First-principles data

We ran HSE12+SOC on Cs3F2Br [P-3m1, No. 164] and found that its theoretical VBM–CBM gap is 5.6 eV. When In2MnZnF6 [Fm-3m, No. 225] (under biaxial strain of +2% in the (110) plane, other dimensions fixed) is calculated with OFR2, the theoretical VBM–CBM gap is 2.0 eV. When NaCdIrH6 [F-43m, No. 216] (at p = 2.5 GPa) is calculated with HISS+SOC, the theoretical VBM–CBM gap is 5.1 eV. When LuSbI6 [C2, No. 5] (+1% equibiaxial strain in (001)) is calculated with r2SCAN+D3(BJ), the theoretical VBM–CBM gap is 2.7 eV. We ran BEEF-vdW on Cd2Zn3SeTe4 [R3m] and found that its theoretical VBM–CBM gap is 0.6 eV. We ran hybrid DFT (HSE06) on α-quartz GeO2 [P3_121, No. 152] and found that its theoretical VBM–CBM gap is 5.5 eV. Experimentally, GeO2 (P3121) has a band gap of 6.6 eV (hexagonal, quartz type). We ran hybrid DFT (HSE06) on Sr2AgAuO4 [C2/m] (+0.5% biaxial strain in the (100) plane) and found that its theoretical VBM–CBM gap is 1.9 eV. We ran hybrid DFT (HSE06) on VPd2Pt [P4/mmm, No. 123] (-1.6% equibiaxial strain in (100)) and found that its theoretical VBM–CBM gap is 0.0 eV. We ran SCAN+rVV10 on SnB2O3F2 [P31m] and found that its theoretical VBM–CBM gap is 5.0 eV. Experiment gives it a band gap of 5.1 eV (powder, UV-vis reflectance). We ran BEEF-vdW on InGa3As2Sb2 [R3m, No. 160] (under biaxial strain of +3% in the (11-20) plane, other dimensions fixed) and found that its theoretical VBM–CBM gap is 0.0 eV. We ran QSGW on InGa3PAs3 [Pmm2] and found that its theoretical VBM–CBM gap is 1.6 eV. We ran hybrid DFT (HSE06) on LiPbSb [P4/nmm, No. 129] (remark: doubtful: the k-points may have missed a band edge, or a crossing of bands) and found that its theoretical VBM–CBM gap is 0.5 eV. We ran BEEF-vdW on Ti3NbCu2 [P4/mmm, No. 123] and found that its theoretical VBM–CBM gap is 0.0 eV. We ran hybrid DFT (HSE06) on Cd2InPN4 [Pmn2_1, No. 31] and found that its theoretical VBM–CBM gap is 1.4 eV. We ran hybrid DFT (HSE06) on TiInSb [P4/nmm, No. 129] and found that its theoretical VBM–CBM gap is 0.0 eV. We ran hybrid DFT (HSE06) on wurtzite ZnS (uniaxially strained by -4.5% along [1-100], zero transverse strain) and found that its theoretical VBM–CBM gap is 3.5 eV. Experiment gives unstrained ZnS (2H, P63mc) a band gap of 3.91 eV (2 K, gap at Gamma). When Y3SeS2 [P-3m1, No. 164] is calculated with r2SCAN+SOC, the theoretical VBM–CBM gap is 0.0 eV. We ran hybrid DFT (HSE06) on ZnAlAsS [R3m, No. 160] (+1% equibiaxial strain in (10-10)) and found that its theoretical VBM–CBM gap is 2.1 eV. When Mg3GaC [Pm-3m, No. 221] is calculated with hybrid DFT (HSE06), the theoretical VBM–CBM gap is 0.0 eV. When V4Co4SiGe3 [P-43m, No. 215] is calculated with DFT (LDA), the theoretical VBM–CBM gap is 0.6 eV. We ran hybrid DFT (HSE06) on KAgF2 [R-3m] and found that its theoretical VBM–CBM gap is 4.1 eV. We ran r2SCAN+SOC on GaAl4N2As3 [R3m, No. 160] and found that its theoretical VBM–CBM gap is 0.0 eV. When GaAlBP3 [C222_1, No. 20] (using the GaAlBAs3 cell parameters) is calculated with hybrid DFT (HSE06), the theoretical VBM–CBM gap is 2.1 eV. When MnGaAl [P42/mmc] is calculated with hybrid DFT (HSE06), the theoretical VBM–CBM gap is 0.0 eV. When SnSi2C [R3m, No. 160] is calculated with SG4, the theoretical VBM–CBM gap is 0.0 eV. When Sc3GaO6 [P-3m1, No. 164] is calculated with hybrid DFT (HSE06), the theoretical VBM–CBM gap is 4.0 eV. We ran HSE06+D3(BJ) on Y2In2Se5S [Cm, No. 8] and found that its theoretical VBM–CBM gap is 1.4 eV. When Pb2Zn2S3Te [R3m, No. 160] (using the Cd2Zn2S3Te cell parameters) is calculated with LAK, the theoretical VBM–CBM gap is 0.7 eV. We ran rVV10 on SnSi3S4Te4 [P1, No. 1] and found that its theoretical VBM–CBM gap is 0.9 eV. We ran WC on ordered Mg0.75Hg0.25Te [P-43m, No. 215] (at p = 2 GPa) and found that its theoretical VBM–CBM gap is 1.2 eV. When VS [P-6m2, No. 187] is calculated with DFT (LDA), the theoretical VBM–CBM gap is 0.0 eV. When SrNbNO2 [P4mm] (on the lattice of BaNbNO2) is calculated with DFT (LDA), the theoretical VBM–CBM gap is 0.8 eV. Measurements on unstrained SrNbNO2 (alloy, I4/mcm) find a band gap of 1.9 eV (optical absorption edge).